DFT results

Within DFT-LDA, Cl6Cs2ScTl (Fm-3m) is found to have a formation energy of -2.13 eV/atom.

Within DFT (PBE), Ca3CdO4 (P4/mmm) (remark: doubtful: it includes the strain energy of another functional's geometry) is found to have a formation energy of -2.61 eV/atom.

As2In3P (Imm2) was studied in DFT (PBE), where its formation energy equals -0.24 eV/atom.

Within DFT-LDA, cadmium chloride (CdCl2) (R-3m) is found to have a formation energy of -1.25 eV/atom. When it is measured, the formation enthalpy is -391.5 kJ/mol (C19, 298.15 K).

AlBNP (I212121) was studied in DFT (PBEsol), where its formation energy equals -0.50 eV/atom.

FeSTe (Pmn21) was studied in PET-OMat-S (machine-learned potential), where its formation energy equals -0.27 eV/atom.

Mg2SiGeAs4 (I-4) was studied in DFT (PBEsol), where its formation energy equals -0.26 eV/atom.

Within PBE+D3, a two-dimensional crystal of BiSbTe3 (R3m) (1 layer) is found to have a formation energy of -0.11 eV/atom.

tantalum diarsenide (TaAs2) (C2/m) was studied in PET-OMAD-S (machine-learned potential), where its formation energy equals -0.52 eV/atom.

AlO6Pb2Ta (Fm-3m) was studied in MACE-MPA-0 (machine-learned potential), where its formation energy equals -2.36 eV/atom.

P-copper tungsten sulfide was studied in PET-OMAD-S+D3(BJ) (machine-learned potential), where its formation energy equals -0.45 eV/atom.

Within DFT-LDA, CaCuP (P63/mmc) (remark: doubtful: it includes the strain energy of another functional's geometry) is found to have a formation energy of -0.93 eV/atom.

Within DFT (PBE), FeHSe2 (Pnnm) is found to have a formation energy of -0.10 eV/atom.

thallium monoselenide (TlSe) (I4/mcm) was studied in DFT (PBE) (remark: doubtful: it includes the strain energy of another functional's geometry), where its formation energy equals -0.21 eV/atom. When it is measured, the formation enthalpy is -14.65 kcal/mol (298 K).

Within DFT (PBE), ordered W0.75Mo0.25Se0.75S0.75Te0.5 (Pm) (remark: doubtful: it includes the strain energy of another functional's geometry) is found to have a formation energy of -0.56 eV/atom.

Within DFT (PBEsol), ordered LiTa0.5Nb0.5O3 (C2) is found to have a formation energy of -2.66 eV/atom.

AlFe2O4 spinel (Fd-3m) was studied in DFT-LDA (remark: doubtful: it includes the strain energy of another functional's geometry), where its formation energy equals -2.01 eV/atom.

Within DFT (PBE), CaCd2O4Zn (P-42m) is found to have a formation energy of -1.53 eV/atom.

Within DFT-LDA, AgTi (P4/nmm) is found to have a formation energy of -0.09 eV/atom. As measured, it has a formation enthalpy of -3.199 kJ/mol (powder, direct synthesis calorimetry).

Within PET-OMat-S (machine-learned potential), a two-dimensional crystal of boron nitride (BN) (Fmm2) (1 layer) (remark: doubtful: it includes the strain energy of another functional's geometry) is found to have a formation energy of -1.33 eV/atom.

Y3TlZnAs4 (P-43m) was studied in DFT (PBE), where its formation energy equals -0.77 eV/atom.

Within DFT-LDA, CClGa (P-3m1) is found to have a formation energy of -0.21 eV/atom.

Within PBE+D3(BJ), HfZrSe3Te (P21/m) is found to have a formation energy of -1.21 eV/atom.

Within MACE-MPA-0 (machine-learned potential), As3GaIn2 (P3m1) is found to have a formation energy of -0.26 eV/atom.